GaAlIn₂S₆ (space group R3) was studied in MACE-MPA-0 (machine-learned potential), where its mean atomic volume equals 20 Å3/atom.

Within PET-MAD-S 1.6 (machine-learned potential), ordered Sc₀.₅In₀.₅N (space group P4/mmm) is found to have a G_VRH of 125.2 GPa, a modulus of elasticity (Hill average) of 309.6 GPa, a formation energy referenced to the Fm3̄m phases of InN and ScN of 50.46 meV/atom, a Poisson's ratio ν_H in the Hill approximation of 0.236, a longitudinal acoustic velocity (polycrystalline average) of 7.463 km s⁻¹ and a speed of sound (shear waves, polycrystal) of 4.387 km s⁻¹.

Within PBE+D3(BJ), TiS₂ (space group P3̄m1) is found to have a mean atomic volume of 18 Å3/atom. As measured, it has a volume of 19.14 Å³/atom (diffraction).

Cr_Pt (site 2 of 3) in Pt₃SSe₅ (space group P3m1) (1 out of 12) was studied in vdW-DF-C09, where its average DOS within approximately ±0.4 eV of the Fermi level equals 0.220 states/eV per atom, its spin polarization near the Fermi level equals 3.15 %, its net spin magnetic moment per cell equals 2.913 Bohr magnetons and its largest atomic spin magnetic moment equals 3.010 Bohr magnetons.

The (112̄0) face of CuAg (space group R3̄m) (6.9 Å thick) was studied in PBEsol, where its theoretical E_gap equals 0.0 eV.

WTaC2 (space group P-6) was studied in r²SCAN, where its average DOS within approximately ±0.4 eV of the Fermi level equals 0.316 states/eV per atom.

Bi substituting for Sn (next to 2 C) in SnSi2CGe2 (space group Cm) (25% Bi) was studied in r²SCAN, where its a-axis length equals 16.60 angstrom, its cell parameter along the b axis equals 3.800 angstrom, its unit-cell parameter c equals 7.617 angstrom, its mean dopant–neighbour distance over the 2 closest atoms equals 2.368 angstrom and its relative change in mean atomic volume equals 1.600 %.

Within PBEsol, the (112̄0) face of Ti₂CN (space group R3̄m) (6.0 Å thick) is found to have an average DOS within approximately ±0.2 eV of the Fermi level of 0.558 states/eV per atom.